First-principles data

ZrPd5Si (space group P4/mmm) by DFT-r2SCAN -> volume 15.7 Å³ per atom
stannite Cu2HgSnS4 by DFT-HSE06 -> theoretical band gap 0.71 eV; vs observed: optical gap = 0.9 eV (at an unstated temperature)
SnV6O12 (space group R-3, No. 148) by DFT-r2SCAN -> elongation of the equilibrium shape 1, flatness of the equilibrium shape 1.03, mean surface energy of the equilibrium shape 0.933 J/m², formation energy of a 5 nm particle -2.401 eV per atom
YPd8Au2(100) (space group C2/m, No. 12) by DFT-r2SCAN -> work function 5.00 eV
YIr2O6 (space group P-31m) by DFT-r2SCAN -> largest atomic moment 0.63 μB, magnetisation 0.00 T, lead of parallel spins over the best other order -9 meV per magnetic atom
Hg4MnTe4Se (space group I-4) by DFT-PBEsol -> volume 32.1 Å³ per atom
La5Ge3 (space group P63/mcm) by DFT-r2SCAN -> density 6.17 g/cm³, energy above competing phases 39 meV/atom, cohesive energy 4.72 eV/atom, states at Fermi level 0.68 per eV per atom
Mg3CdSe4 (space group Pmn21, No. 31) by an optimally tuned hybrid with spin-orbit coupling -> theoretical band gap 3.86 eV
CdI2-type MnI2 by r2SCAN+rVV10 -> density 5.09 g/cm³, energy above competing phases -313 meV/atom, cohesive energy 2.91 eV/atom; vs observed: density = 5 g/cm³, cohesive energy = 2.64 eV per atom (heats of formation)
Hf3GeO8 (space group I-42m, No. 121), gap: G0W0 by the Bethe-Salpeter equation (on r2SCAN's bands, from G0W0's gap) -> theoretical photon energy of the first bright exciton (counted from G0W0's gap) 6.53 eV
Sr2Au3As (space group Imm2, No. 44), hydrogen interstitial by DFT-r2SCAN -> change of the cell's net moment with one H atom added 0.00 μB
V (space group Im-3m, No. 229), no spin by DFT-r2SCAN -> bulk modulus 194 GPa; vs observed: V (Im-3m): bulk modulus = 162 GPa
Co7Pt (space group Fm-3m) by DFT-r2SCAN -> largest atomic moment 2.04 μB, magnetisation 1.74 T, size of the spin polarisation at Fermi level 68 %, lead of parallel spins over the best other order 126 meV per magnetic atom
FeGaSi (space group I4mm) by DFT-r2SCAN -> formation energy -0.03 eV per atom
Sc6In2O(100) (space group Fm-3m, No. 225) by DFT-r2SCAN (remark: on the Sc4O side of (100), with the saddle 3.95 eV below the gas) -> barrier to splitting gaseous N2 in r2SCAN 0.00 eV
ZnBeTe2 (space group I-42d, No. 122) by G0W0@r2SCAN (with r2SCAN's spin-orbit coupling added) -> theoretical least direct gap by G0W0 with spin-orbit coupling 2.94 eV, theoretical excess of the least direct gap over the band gap by G0W0 with spin-orbit coupling 0.06 eV
CoIn3 (space group P42/mnm) by DFT-r2SCAN -> magnetic moment 0.00 μB per atom
Nb5Si3 (space group I4/mcm, No. 140), dilute Ca impurity by DFT-r2SCAN -> heat of solution of Ca 1.10 eV, heat of solution of Ca at saturation 1.83 eV, change of volume by one atom of Ca 8.6 Å³
MgHf4N5 (space group C2/m) by DFT-r2SCAN -> formation energy -1.84 eV per atom
Sc4N3(101) (space group C2/m, No. 12) by the study of adsorption in HSE06+D4 (starting from r2SCAN's structures) -> adsorption energy of H by HSE06+D4 -0.81 eV
In3GaO6 (space group R-3, No. 148) by r2SCAN+rVV10 -> formation energy -1.95 eV per atom
In2Al4O9 (space group P-3c1, No. 165), sodium interstitial by DFT-r2SCAN (remark: with one Al atom pushed out of its site, may include the filling of a band, with the framework broken) -> binding energy of one added Na atom -2.87 eV
schafarzikite-type ZnSb2O4 by DFT-r2SCAN -> density 5.68 g/cm³, energy above competing phases -9 meV/atom, cohesive energy 4.01 eV/atom
NbV4Ni4P4 (space group I4/m, No. 87) by DFT-r2SCAN -> bulk modulus 211 GPa
SrY2O4(001) (space group Pnma, No. 62) by DFT-r2SCAN -> ionization energy 5.36 eV
Sr2RhZn (space group R3m, No. 160) by r2SCAN+rVV10 -> density 4.48 g/cm³, energy above competing phases -43 meV/atom, cohesive energy 3.19 eV/atom, states at Fermi level 0.79 per eV per atom
Ba3Sr4O7 (space group Immm) by the study of doping limits (r2SCAN, against HSE06's band edges) -> n-type doping limit below the conduction-band bottom -0.01 eV, p-type doping limit above the valence-band top 0.25 eV
Cs3Mo2Cl9 (space group P63/mmc) by r2SCAN+U+rVV10 -> density 3.70 g/cm³, energy above competing phases -79 meV/atom
Ni2As(131) (space group Cmc21, No. 36) by the study of adsorption in HSE06 (starting from r2SCAN's structures) -> adsorption energy of CH3 by HSE06 0.29 eV
Sc3PbC (space group Pm-3m, No. 221) by DFT-r2SCAN -> formation energy -0.81 eV per atom
Na3GaS3 (space group P21/c) by DFT-HSE06 -> theoretical least direct gap 3.99 eV, theoretical band gap with spin-orbit coupling 3.93 eV, density 2.45 g/cm³, energy above competing phases 6 meV/atom
Bi2Se3 (space group R-3m) by DFT (LDA) -> magnetic moment 0.00 μB per atom